Simulation summary

formula & symmetry & system & experiment & functional & remark & result \\
\hline
AlIn$_{2}$P$_{2}$Sb & Imm2 & neutral In monovacancy (next to 4 P), 30-atom host supercell, chemical potentials taken from the elemental phases & - & GGA-PBEsol & - & formation energy 3.58 eV \\
AgAu$_{2}$Pt$_{3}$ & C2 & - & - & r²SCAN & - & formation energy 0.02 eV/atom \\
Ga4In4AsP3Sb4 & P3m1 & - & - & PET-OMat-S+D3(BJ) (machine-learned potential) & - & elastic constant C44 21.30 GPa; highest zone-centre vibration of the computed cell 330.4 cm⁻¹; energy of mixing from GaInAsSb and GaInPSb in the P3m1 structure 0.162 meV/atom; Poisson's ratio (Hill average) 0.288; Vickers hardness (empirical estimate) 4.073 GPa; longitudinal speed of sound in a polycrystal 4.154 km/s \\
(11$\bar{2}$0) wurtzite MgTe surface & P6$_{3}$mc & film thickness 6.9 Å & - & HSE & - & electron affinity 2.86 eV \\
(10$\bar{1}$0) LiSbTe$_{2}$ surface & P$\bar{3}$m1 & film thickness 7.4 Å & - & r²SCAN & - & calculated band gap 1.16 eV \\
ordered Ta$_{0.2}$Nb$_{0.8}$N & P$\bar{6}$m2 & neutral Ta on the Nb site (site 1 of 2), 40-atom host supercell, chemical potentials taken from the elemental phases & - & PET-OMat-S (machine-learned potential) & - & formation energy -0.12 eV \\
(010) S$_{3}$SnSr surface & Pnma & film thickness 5.8 Å & - & GGA-PBEsol & - & mean distance to the nearest neighbour 2.523 Å; distance between the film's outermost nuclei 6.548 Å; shortest distance between two atoms 2.340 Å \\
GeSi$_{2}$ & P3m1 & P substitutional on Si (next to 4 Si), 1 out of 36 & - & GGA-PBE & doubtful: it includes the strain energy of another functional's geometry & substitution energy 0.40 eV \\
Ge$_{3}$Si$_{2}$Sn & Cm & - & - & MACE-MPA-0 (machine-learned potential) & - & shear modulus (Hill average) 29.48 GPa; Young's modulus (Hill average) 76.58 GPa; Poisson's ratio (Hill average) 0.299; Vickers hardness (empirical estimate) 4.451 GPa \\
Si2GeN4 & P21/m & - & - & LDA & - & volume 10.9 Å³/atom \\
1T-HfSe2 & P-3m1 & sheet, 1 layer & bulk HfSe2 (1T, P-3m1): smallest direct gap = 2.02 eV (reflectivity) & r²SCAN & - & calculated smallest direct gap 1.775 eV \\
TiRu2NbO8 & Cmm2 & neutral Nb-on-Ru antisite (site 1 of 2), 24-atom cell & - & GGA-PBEsol & - & density of states within about 0.4 eV of the Fermi level 0.300 states/eV per atom \\
(100) GeSc$_{2}$Se$_{2}$Te$_{2}$ surface & Imm2 & film thickness 11.2 Å & - & GGA-PBE & - & electron affinity 4.18 eV \\
Ca3In2As4 & Pnnm & (001) surface, 8.7 Å film & - & HSE06@PBE & - & calculated smallest direct gap 0.920 eV \\
(110) bcc Fe surface & - & film thickness 9.9 Å & - & GGA-PBE & - & density of states within about 0.2 eV of the Fermi level 1.159 states/eV per atom; spin polarisation near the Fermi level 20.26 %; largest spin moment on one atom 2.476 μB \\
PdRuSi$_{4}$ & R$\bar{3}$m & neutral Ru monovacancy, 24-atom host supercell & - & r²SCAN & - & density of states within about 0.4 eV of the Fermi level 0.321 states/eV per atom \\
Ga2BAs3 & P3m1 & - & - & r²SCAN & - & lattice constant a 3.811 Å; lattice constant c 9.414 Å \\
NaSb & P21/c & - & volume = 29.80 Å³/atom (diffraction) & GGA-PBE & - & volume 30.4 Å³/atom \\
(10$\bar{1}$0) wurtzite SZn surface & - & film thickness 6.6 Å & - & Stillinger-Weber (force field) & - & surface energy 1.03 J/m2 \\
CdSe & - & (110)-cut slab, thickness of about 8 Å, with substitution of the outermost Se by S & - & GGA-PBEsol & - & mean distance to the nearest neighbour 2.572 Å; height between the outermost atoms 5.929 Å; distance from a replaced site to the nearest atom of the rest of the film 2.528 Å \\
ThCr2Si2-type As$_{2}$BaRh$_{2}$ & - & - & - & r²SCAN & - & formation energy -0.94 eV/atom \\
corundum-type O$_{3}$Rh$_{2}$ & - & - & O3Rh2 (phase not stated): formation enthalpy = -382.39 kJ/mol (298 K) & GGA-PBE & doubtful & formation energy -0.66 eV/atom \\
As$_{3}$B$_{2}$Ga & P3m1 & C substitutional on B (site 1 of 2), 1 out of 8 & - & MACE-MPA-0 (machine-learned potential) & - & substitution energy 2.00 eV \\
PbSe & Cmcm & isolated sheet, thickness of 4 layers & - & LDA & - & cleavage energy 0.40 J/m2 \\